At the GGA-PBE level, monoclinic In₃Ga₄AlAs₈ in No. 6 (+1% biaxial strain in the (001) plane) shows an atomic volume of 26.2 Å^3/atom.
According to GGA-PBEsol, rhombohedral CdZnS₂ in No. 160 has an atomic volume of 22.0 Å^3/atom.
At the r²SCAN level, fluorite-type lutetium dihydride shows an atomic volume of 10.4 Å^3/atom. Experimentally, it has a volume of 10.62 Å³/atom (diffraction).
According to PET-MAD-S 1.6 (machine-learned potential), Y2ScInN4 in R3m (-3% biaxial strain in the (0001) plane) has an atomic volume of 12.7 Å^3/atom.
At the PET-OMat-S (machine-learned potential) level, hexagonal NbRu₄MoC₆ in No. 187 shows an atomic volume of 10.2 Å^3/atom.
According to GGA-PBEsol, hexagonal PbSi₂C₃ in No. 186 (+1.5% biaxial strain in the (11-20) plane) has an atomic volume of 13.0 Å^3/atom.
According to PET-OMAD-S+D3(BJ) (machine-learned potential), tetragonal Cd₂ZnTe₃ in No. 119 has an atomic volume of 30.9 Å^3/atom.
According to GGA-PBE, hexagonal HfAl in No. 187 (+2% uniaxial strain along [1-100]) has an atomic volume of 19.8 Å^3/atom.
At the GGA-PBE level, orthorhombic BaMn₂As₄ in No. 70 shows an atomic volume of 22.2 Å^3/atom.
According to rigid-ion Morse (force field), orthorhombic Zr₃GeO₈ in No. 47 has an atomic volume of 12.0 Å^3/atom. Measurements on Zr3GeO8 (I-42m) find a volume of 10.91 Å³/atom (diffraction).
At the GGA-PBEsol level, rhombohedral Zr₂Te₃ in No. 148 (+0.5% uniaxial strain along [0001]) shows an atomic volume of 27.1 Å^3/atom.
At the PET-OMat-S (machine-learned potential) level, tetragonal ScCo₆InN₂ in No. 123 (-3% biaxial strain in the (001) plane) shows an atomic volume of 11.0 Å^3/atom.